TiMo3Se2Te6 [P3m1], +2% uniaxial strain along [1-100] | r2SCAN+rVV10 | lattice parameter along the a axis 3.577 Å | unit cell dimension c 27.54 Å | crystallographic density D_x 6.938 g/cm³ | nearest-neighbor distance averaged over all atoms 2.669 Å | distance from titanium to the closest atom in its first coordination shell 2.535 Å | d_max from Ti to its first coordination shell 2.798 Å
CsMgP [P4/nmm] | DFT (r2SCAN) | lattice parameter along the a axis 4.513 Å | unit cell dimension c 8.620 Å | crystallographic density D_x 3.560 g/cm³ | nearest-neighbor distance averaged over all atoms 2.960 Å
Al5BiP3Sb [R3m, rhombohedral] | DFT (r2SCAN) | lattice parameter along the a axis 4.082 Å | unit cell dimension c 50.43 Å | crystallographic density D_x 3.824 g/cm³ | nearest-neighbor distance averaged over all atoms 2.455 Å | distance from bismuth to the closest atom in its first coordination shell 2.625 Å | d_max from Bi to its first coordination shell 2.724 Å
GeLi2Se4Zn [Pc, monoclinic] | DFT-PBEsol | lattice parameter along the a axis 6.545 Å | b lattice parameter 6.845 Å | unit cell dimension c 10.49 Å | crystallographic density D_x 4.216 g/cm³ | nearest-neighbor distance averaged over all atoms 2.408 Å | conventional-cell β 128.4 degrees; vs expt.: a = 6.551, b = 6.859 Å (single crystal, 296 K, single-crystal X-ray diffraction, on the paper's own axes), density = 4.193 g/cm³ (monoclinic, calculated from X-ray cell)